Calculated properties

According to PBEsol0, Si has a computed band gap Eg of 1.92 eV. As measured, Si (Fd-3m) has a band gap of 1.12 eV (adamantine, 300 K). According to HSE06 hybrid DFT, In2Al2AsSb3 (Pmm2) has a computed band gap Eg of 0.69 eV. At the r2SCAN meta-GGA level, alpha-Sr shows a computed band gap Eg of 0.00 eV. In the lab, Sr (Fm-3m) shows a band gap of 0 eV (a metal, no gap). According to HSE06 hybrid DFT, a sheet of GeBiSbTe4 has a computed band gap Eg of 0.61 eV. According to r2SCAN meta-GGA, PdNiTe2Se2 (P2) (superlattice with 2/2 periodicity) has a computed band gap Eg of 0.00 eV. At the rev-vdW-DF2 level, a sheet of GeBiSbS4 (two layers, turned 180°, S over Ge) shows a computed band gap Eg of 0.00 eV. At the r2SCAN+D3(BJ) level, a 2D form of TaS2 (180°-twisted bilayer, S-on-S stacking) shows a computed band gap Eg of 0.00 eV. At the HSEsol level, a sheet of SnS2 (two layers, parallel, S over S) shows a computed band gap Eg of 2.24 eV.